BiAsSe2Te, nanosheet; HSE06; calculated minimum direct band gap 1.443 eV
tetragonal TaNbO5 (space group I4mm); PBE; calculated minimum direct band gap 1.274 eV
trigonal GeBi2Sb2Te7 (space group P3m1); LDA; calculated minimum direct band gap 0.226 eV
trigonal ordered Mg0.5Zn0.5O (space group P3m1), -1% axial strain in the [0001] direction; PBE+D3(BJ); calculated minimum direct band gap 1.844 eV [experimental value: Mg0.5Zn0.5O (alloy, P63mc): band gap = 4.5 eV (film)]